{"compound": "chalcopyrite InLiTe₂", "system": "on the r2SCAN+rVV10 structure", "observed": "band gap = 1.46 eV (chalcopyrite)", "method": "G0W0@r²SCAN, plus r²SCAN's shift by spin-orbit coupling", "calculated least direct gap [eV]": 2.49}
{"compound": "beta-GaS", "system": "on the r2SCAN+rVV10 structure", "observed": "smallest direct gap = 2.92 eV (modulated reflectance at room temperature)", "method": "LAK", "calculated least direct gap [eV]": 2.69}
{"compound": "orthorhombic barium europium zinc oxide (BaEu₂ZnO₅)", "space_group": "Pnma", "method": "B3LYP", "calculated least direct gap [eV]": 3.02}
{"compound": "cubic BaF₂", "space_group": "Fm3̄m", "observed": "smallest direct gap = 11.0 eV (far-UV reflectance)", "method": "hybrid DFT (HSE06)", "calculated least direct gap [eV]": 8.84}
{"compound": "orthorhombic calcium niobium oxide (CaNb₂O₆)", "space_group": "Pbcn", "method": "LAK", "calculated least direct gap [eV]": 4.41}
{"compound": "rhombohedral YCsTe₃O₈", "space_group": "R3̄", "method": "B3LYP", "calculated least direct gap [eV]": 5.13}
{"compound": "Rh2O3", "space_group": "R-3c", "observed": "Rh2O3 (III, Pbca): band gap = 1.2 eV", "method": "rVV10", "calculated least direct gap [eV]": 0.84}
{"compound": "monoclinic barium vanadium oxide (Ba₃V₄O₁₃)", "space_group": "C2/c", "method": "r²SCANh", "calculated least direct gap [eV]": 4.38}
{"compound": "monoclinic Bi₇O₅F₁₁", "space_group": "C2", "system": "on the r2SCAN structure", "observed": "band gap = 4.05 eV (UV-vis diffuse reflectance)", "method": "an optimally tuned hybrid with spin-orbit coupling", "calculated least direct gap [eV]": 5.37}
{"compound": "VCl3", "space_group": "R-3", "observed": "VCl3 (R-3): band gap = 2.08 eV (film, 1 layer, 4.3 K, scanning tunnelling spectroscopy)", "method": "SCAN", "calculated least direct gap [eV]": 1.25}
{"compound": "orthorhombic ZnSiN2", "space_group": "Pna21", "method": "r²SCANh", "calculated least direct gap [eV]": 5.03}
{"compound": "tetragonal CsO₂", "method": "PBE0", "calculated least direct gap [eV]": 3.31}
{"compound": "LiNbO3-type TaLiO₃", "observed": "smallest direct gap = 4.9 eV (298 K)", "method": "DFT-PBEsol", "calculated least direct gap [eV]": 3.82}
{"compound": "chalcopyrite CuGaSe2", "space_group": "I-42d", "observed": "band gap = 1.68 eV (bulk)", "method": "r²SCANh", "calculated least direct gap [eV]": 1.27}
{"compound": "tetragonal potassium sodium tin selenide (K₃NaSn₃Se₈)", "space_group": "P4/nbm", "system": "on the r2SCAN+rVV10 structure", "method": "evGW0", "calculated least direct gap [eV]": 3.15}
{"compound": "monoclinic Ba₂B₆O₁₃H₄", "space_group": "P2₁", "system": "on the r2SCAN structure", "method": "hybrid DFT (HSE06)", "calculated least direct gap [eV]": 7.23}
{"compound": "CaI2", "space_group": "P-3m1", "system": "on the r2SCAN+rVV10 structure", "method": "G0W0@r²SCAN, plus r²SCAN's shift by spin-orbit coupling", "calculated least direct gap [eV]": 6.39}
{"compound": "Ba3Sr2Ti5O15", "space_group": "C2/m", "system": "on the r2SCAN structure", "observed": "Ba0.6Sr0.4TiO3 (alloy, Pm-3m): smallest direct gap = 3.55 eV (film, optical transmission)", "method": "DD-r²SCANH with spin-orbit coupling", "calculated least direct gap [eV]": 3.73}
{"compound": "orthorhombic CdCs₂Ge₃S₈", "space_group": "P2₁2₁2₁", "system": "on the r2SCAN+rVV10 structure", "observed": "band gap = 3.38 eV (orthorhombic)", "method": "HSE06 with spin-orbit coupling", "calculated least direct gap [eV]": 3.41}
{"compound": "cubic neodymium nitride (NdN)", "space_group": "Fm3̄m", "method": "PBE0", "remark": "4f levels left out", "calculated least direct gap [eV]": 1.30}
{"compound": "chalcopyrite AgGaSe2", "space_group": "I-42d", "observed": "band gap = 1.8 eV (chalcopyrite, 298 K, direct)", "method": "r²SCAN+D4", "calculated least direct gap [eV]": 0.88}
{"compound": "monoclinic In₂Li₂SiSe₆", "space_group": "Cc", "observed": "band gap = 2.54 eV (powder)", "method": "revPBE+D3", "calculated least direct gap [eV]": 1.51}
{"compound": "orthorhombic CrAg₂O₄", "system": "on the r2SCAN structure", "method": "an optimally tuned hybrid with spin-orbit coupling", "calculated least direct gap [eV]": 3.34}
{"compound": "orthorhombic indium iodide (InI)", "space_group": "Cmcm", "system": "on the r2SCAN+rVV10 structure", "method": "QSGW", "calculated least direct gap [eV]": 2.36}